{"compound": "4H-gallium(II) selenide", "system": "+2% [1-100] uniaxial strain", "method": "PET-OMat-S+D3(BJ) (machine-learned potential)", "remark": "without LO-TO splitting", "maximum zone-center phonon frequency (no LO-TO splitting) [1/cm]": 297, "expt.": "unstrained GaSe (P-6m2): highest zone-centre phonon 306 cm⁻¹ (Raman)"}
{"compound": "BAl3P3As", "space_group": "Pm, No. 6", "method": "DFT (PBEsol)", "remark": "without LO-TO splitting", "maximum zone-center phonon frequency (no LO-TO splitting) [1/cm]": 622}
{"compound": "ZnAgPd", "space_group": "I4mm, No. 107", "method": "DFT (PBEsol)", "lowest Γ-point phonon frequency excluding acoustic modes (imaginary reported as negative) [1/cm]": 116.0}
{"compound": "SrRbCO3F", "space_group": "P-6m2, No. 187", "system": "-1% (10-10) biaxial strain", "method": "r²SCAN+D3(BJ)-ATM", "lowest Γ-point phonon frequency excluding acoustic modes (imaginary reported as negative) [1/cm]": 92.66, "relative permittivity ε_r (electronic contribution, averaged over directions)": 2.335, "directionally averaged long-wavelength refractive index": 1.528}
{"compound": "Sc4Dy", "space_group": "I4/mmm, No. 139", "method": "DFT (PBEsol)", "E_form [eV atom⁻¹]": 0.05}
{"compound": "PtTa", "space_group": "P4/nmm, No. 129", "system": "-3% (100) biaxial strain", "method": "DFT (PBEsol)", "remark": "without LO-TO splitting", "maximum zone-center phonon frequency (no LO-TO splitting) [1/cm]": 185}
{"compound": "Ir2SmGe2", "space_group": "I4/mmm, No. 139", "method": "MACE-MPA-0 (machine-learned potential)", "incompressibility [GPa]": 142}
{"compound": "ZnRhHf4", "space_group": "P4/mmm, No. 123", "system": "(001) plane strained biaxially by +3%, remaining dimensions unchanged", "method": "HSE06 hybrid DFT", "remark": "without LO-TO splitting", "maximum zone-center phonon frequency (no LO-TO splitting) [1/cm]": 166}